Task: estimate the DFT-r2SCAN result for HfSnF6 in R-3, rhombohedral.
Answer: volume 20.4 Å³ per atom

Q: What does r2SCAN+rVV10 give for Si2ON2 in Cmc2_1, orthorhombic?
A: The volume is 11.8 Å³ per atom.
In the lab, it shows a volume of 11.70 Å³/atom (diffraction).

Q: What does r2SCAN+U give for BaMnO2 in P3_121, trigonal?
A: The volume is 17.5 Å³ per atom.

Q: What does DFT-r2SCAN give for CuZr2O5 in I4/m, tetragonal?
A: The volume is 11.0 Å³ per atom.

Q: What does r2SCAN+U give for BiVO3 in P2_1/c, monoclinic?
A: The volume is 12.0 Å³ per atom.

Q: What does DFT-r2SCAN give for MgBeW2N4 in R3m, rhombohedral?
A: The volume is 9.3 Å³ per atom.

Task: estimate the DFT-r2SCAN result for CuHfVO5 in P-1, triclinic.
Answer: volume 10.6 Å³ per atom

Q: What does DFT-r2SCAN give for Zn3MnVN4 in C2, monoclinic?
A: The volume is 12.0 Å³ per atom.

Q: What does DFT-r2SCAN give for LaRuSiO5 in C2/c, monoclinic?
A: The volume is 12.3 Å³ per atom.

Q: What does DFT-r2SCAN give for MnFe5B3 in P-1, triclinic?
A: The volume is 9.3 Å³ per atom.

Task: estimate the DFT-r2SCAN result for CoN in F-43m.
Answer: volume 9.6 Å³ per atom

Q: What does r2SCAN+rVV10 give for ZrF4 in Cmcm?
A: The volume is 13.3 Å³ per atom.
In experiments on ZrF4 (P42/m), the volume is 12.04 Å³/atom (293 K, diffraction).

Q: What does r2SCAN+U give for CaTiP2O6 in P-1?
A: The volume is 12.7 Å³ per atom.

Task: estimate the r2SCAN+rVV10 result for CuInZrTe4 in Pm, monoclinic.
Answer: volume 30.1 Å³ per atom

Task: estimate the r2SCAN+rVV10 result for MnTaNb2S6 in P6_322, hexagonal.
Answer: volume 18.1 Å³ per atom

Q: What does DFT-r2SCAN give for Cu2NiIn in R3m, rhombohedral?
A: The volume is 13.5 Å³ per atom.